First-principles data

According to rev-vdW-DF2, BiFeO3 [P4mm] (+1.6% biaxial strain in the (001) plane) has a maximum site-projected spin moment of 3.671 μ_B, an energy relative to the unstrained structure of 3.857 meV per atom and an average in-plane normal stress (+ tensile, − compressive) of 2.990 GPa. Experiment gives unstrained BiFeO3 (perovskite, R3c) an ordered moment of 3.7 μB (for Fe, neutron diffraction).
At the DFT-r2SCAN level, Sr3AgVO6 [R-3c] shows a maximum site-projected spin moment of 0.000 μ_B.
At the PBE+U level, Na2CoV3O8 [R3c] shows a maximum site-projected spin moment of 2.690 μ_B.
At the DFT-r2SCAN level, rhombohedral Mn₂FeTaO₆ [No. 146] shows a maximum site-projected spin moment of 4.510 μ_B.
According to DFT (LDA), rhombohedral CaMnS₂ [No. 160] (remark: not the ground state) has a maximum site-projected spin moment of 4.668 μ_B.
At the HSEsol level, orthorhombic Mn₂ZnS₃ [No. 71] (+3% uniaxial strain along [001]) (remark: not the ground state) shows a maximum site-projected spin moment of 4.359 μ_B.
According to PBE+U, rutile CoF₂ (-1.2% biaxial strain in the (001) plane) has a maximum site-projected spin moment of 2.800 μ_B. As measured, unstrained CoF2 (rutile, P42/mnm) has an ordered moment of 2.57 μB (powder, for Co, neutron diffraction).
According to PBE+U, Sr4TiCr2O10 [Imm2] has a maximum site-projected spin moment of 2.040 μ_B.
At the DFT-PBE level, trigonal ZnMnSeS [No. 156] (+0.8% biaxial strain in the (0001) plane) shows a maximum site-projected spin moment of 4.262 μ_B, an energy relative to the unstrained structure of 0.716 meV per atom and an average in-plane normal stress (+ tensile, − compressive) of 0.773 GPa.
According to DFT-r2SCAN, orthorhombic Y₃FeO₆ [No. 36] has a maximum site-projected spin moment of 3.950 μ_B.
According to DFT-r2SCAN, orthorhombic Li₄Sc₃Mn₃O₁₂ [No. 22] has a maximum site-projected spin moment of 3.460 μ_B.
At the LDA (VWN) level, O3-KCrS₂ (on the lattice of KTiS2) shows a maximum site-projected spin moment of 2.876 μ_B. Experiment gives unstrained KCrS2 (R-3m) an ordered moment of 3.04 μB (for Cr, powder neutron diffraction).
According to DFT-r2SCAN, VMn3O6 [Cmmm] has a maximum site-projected spin moment of 3.850 μ_B.
At the optB86b-vdW+U level, spinel MnFe₂O₄ shows a maximum site-projected spin moment of 4.372 μ_B. As measured, MnFe2O4 (Fd-3m) has an ordered moment of 4.6 μB (spinel, powder, for Mn, 4.2 K, mean over tetrahedral A site, about 81% Mn, rest Fe, neutron diffraction).
At the optB86b-vdW+U level, DyTlSeTe [R3m] shows a maximum site-projected spin moment of 4.524 μ_B.
At the DFT-PBE level, tetragonal MnFeCoSi [No. 82] shows a maximum site-projected spin moment of 2.470 μ_B. Measurements on MnFeCoSi (F-43m) find an ordered moment of 2.22 μB (polycrystal, for Mn, 295 K, XMCD sum rules).